Within r2SCAN+rVV10, CaGe<sub>5</sub>(P<sub>2</sub>Se<sub>6</sub>)<sub>3</sub> (space group Pc) is found to have an energy of formation of -0.30 eV per atom.
B2 ZrCo (space group Pm-3m) was studied in r2SCAN meta-GGA, where its volume equals 16.5 Å³ per atom. Experimentally, it has a volume of 16.29 Å³/atom (diffraction).
AgCuSb<sub>2</sub>Se<sub>4</sub> (space group P-1) was studied in r2SCAN meta-GGA, where its bulk modulus equals 34 GPa.
Within HSE06 hybrid DFT, silicon telluride (space group Cm) is found to have a theoretical band gap of 2.60 eV. Experimentally, Si2Te3 (P-31c) has a band gap of 2.2 eV.
KYCu<sub>2</sub>P<sub>2</sub> (space group P-3m1) was studied in r2SCAN+rVV10, where its volume equals 19.8 Å³ per atom.
Within r2SCAN meta-GGA, YVB<sub>4</sub> (space group P6/mmm) is found to have a bulk modulus of 218 GPa.
zinc-blende boron phosphide (space group F-43m) was studied in r2SCAN with the gap of HSE06, with independent particles, where its film's extinction coefficient k at 193 nm equals 1.44 and its film's refractive index n at 193 nm equals 4.91.
Within r2SCAN+rVV10 with independent particles and HSE06's gap, at long wavelengths, InAlTe<sub>2</sub> (space group R3m) is found to have a long-wave birefringence by independent particles of 0.042 and a long-wave refractive index by independent particles of 2.87.
Within r2SCAN meta-GGA, ThPtSi3 (space group I4mm) is found to have a bulk modulus of 146 GPa.
Within r2SCAN meta-GGA, hafnium titanate (space group I4<sub>1</sub>/amd) is found to have a density of 6.66 g/cm³ and an energy above competing phases of 115 meV/atom. When HfTiO4 (Pbcn) is measured, the density is 7.21 g/cm³.
Within r2SCAN, from the optical spectrum, Th<sub>6</sub>AsS<sub>4</sub> (space group C2/m) is found to have a plasma energy of the free electrons of 2.77 eV.
The (10-10) surface of HfTa8Pt8AuGa9 (space group P31m) was studied in r2SCAN meta-GGA, where its surface energy equals 2.55 J/m².
Within r2SCAN meta-GGA, Sr<sub>4</sub>TlPb<sub>3</sub> (space group Im-3m) is found to have a density of 7.08 g/cm³, an energy above competing phases of 64 meV/atom, a cohesive energy of 2.84 eV/atom and a states at Fermi level of 0.62 per eV per atom.
The (001) surface of ZrW2O8 (space group C2/m) was studied in r2SCAN meta-GGA, where its ionization potential equals 9.42 eV.
Within r2SCAN meta-GGA, Ba<sub>2</sub>Ti<sub>2</sub>GeO<sub>8</sub> (space group Cmm2) is found to have an electronic permittivity of 3.43, a lowest optical vibration at Γ of -13 cm⁻¹ and a highest vibration at Γ, with the longitudinal shift of 938 cm⁻¹.
CuHgCdInS<sub>4</sub> (space group I-4) was studied in HSE06 hybrid DFT, where its theoretical least direct gap equals 1.07 eV.
chalcopyrite beryllium silicon nitride (temperature: 300) was studied in r2SCAN meta-GGA, where its lattice thermal conductivity in its best direction at 300 K by the Boltzmann equation in r2SCAN equals 204.78 W/(m K), its mean lattice thermal conductivity with one isotope of each element at 300 K by the Boltzmann equation in r2SCAN equals 187.28 W/(m K), its share of the heat-carrying phonons' scattering that is by four-phonon collisions at 300 K by the Boltzmann equation in r2SCAN equals 2.1 %, its free path beyond which half of the heat is carried at 300 K by the Boltzmann equation in r2SCAN equals 178.5 nm, its lattice thermal conductivity along a at 300 K by the Boltzmann equation in r2SCAN equals 166.44 W/(m K) and its lattice thermal conductivity along b at 300 K by the Boltzmann equation in r2SCAN equals 166.44 W/(m K).
potassium metavanadate (space group C2/c) was studied in r2SCAN+rVV10, where its density equals 2.49 g/cm³, its energy above competing phases equals 42 meV/atom and its cohesive energy equals 5.41 eV/atom. When KVO3 (orthorhombic, Pbcm) is measured, the density is 2.9 g/cm³ (directly measured).
Within an independent-particle absorption spectrum (r2SCAN, shifted to HSE06+D3's gap), Na<sub>4</sub>SrBi<sub>2</sub> (space group R-3m) is found to have a theoretical height of the onset of absorption above the band gap of 0.20 eV.
Zn2SiSe4 (space group I-4) was studied in G0W0 from r2SCAN (with r2SCAN's spin-orbit coupling added), where its theoretical least direct gap by G0W0 with spin-orbit coupling equals 3.15 eV and its theoretical excess of the least direct gap over the band gap by G0W0 with spin-orbit coupling equals 0.00 eV.
MgAl<sub>2</sub>SiAs<sub>4</sub> (space group Cmcm) was studied in r2SCAN meta-GGA, where its shear modulus equals 25 GPa and its Young's modulus equals 67 GPa.
Within r2SCAN with the gap of HSE06, with independent particles, Bi2O2Te (space group P-3m1) is found to have a film's extinction coefficient k at 365 nm of 2.34 and a film's refractive index n at 365 nm of 3.44.
Within r2SCAN meta-GGA, GdTaO<sub>3</sub> (space group Ima2) is found to have an energy of formation of -3.23 eV per atom.
Within r2SCAN+rVV10, sodium hexachlorotitanate (space group P-3m1) is found to have a bulk modulus of 24 GPa.
boron arsenide (space group P6<sub>3</sub>mc) was studied in r2SCAN meta-GGA, where its density equals 5.21 g/cm³, its energy above competing phases equals 22 meV/atom and its cohesive energy equals 4.63 eV/atom. In the lab, BAs (F-43m) shows a density of 5.22 g/cm³.
Within r2SCAN meta-GGA, GeSi<sub>4</sub>Se<sub>4</sub>S<sub>2</sub> (space group I-4m2) is found to have a bulk modulus of 37 GPa.
Within GGA-PBEsol, NbW<sub>2</sub>C<sub>3</sub> (space group P-6m2) is found to have a shear modulus of 211 GPa and a Young's modulus of 533 GPa.
In<sub>2</sub>TiS<sub>5</sub> (001) (space group P-1) was studied in r2SCAN+rVV10, where its surface energy equals 0.38 J/m².
V<sub>6</sub>NiBe (space group Pm-3) was studied in r2SCAN meta-GGA, where its energy of formation equals -0.10 eV per atom.
NH<sub>4</sub>WO<sub>3</sub> (space group P-4m2) (compare: mixture) was studied in BEEF-vdW, where its formation energy in BEEF-vdW equals -1.014 eV per atom, its spread of the formation energy over BEEF-vdW's ensemble equals 0.167 eV per atom, its spread of the energy above the mixture of its competing phases equals 69 meV per atom and its share of the ensemble in which it lies below the mixture of its competing phases equals 9 %.
Within Boltzmann equation in r2SCAN, BeSnAsP (space group Cc) is found to have a share of the lattice thermal conductivity that is tunnelling between modes at 300 K by the Boltzmann equation in r2SCAN of 0.11 %, a ratio of the best direction's lattice thermal conductivity to the worst's at 300 K by the Boltzmann equation in r2SCAN of 1.11, a lattice thermal conductivity in its worst direction at 300 K by the Boltzmann equation in r2SCAN of 26.40 W/(m K), a mean width of the phonons, as a share of their frequency, at 300 K by the Boltzmann equation in r2SCAN of 0.40 % and a mean lattice thermal conductivity at 300 K by the Boltzmann equation in r2SCAN of 27.98 W/(m K).
Within HSE06 hybrid DFT, boron nitride (space group F-43m) is found to have a theoretical band gap of 5.79 eV. In the lab, it shows a band gap of 6.4 eV (zincblende, 300 K, indirect).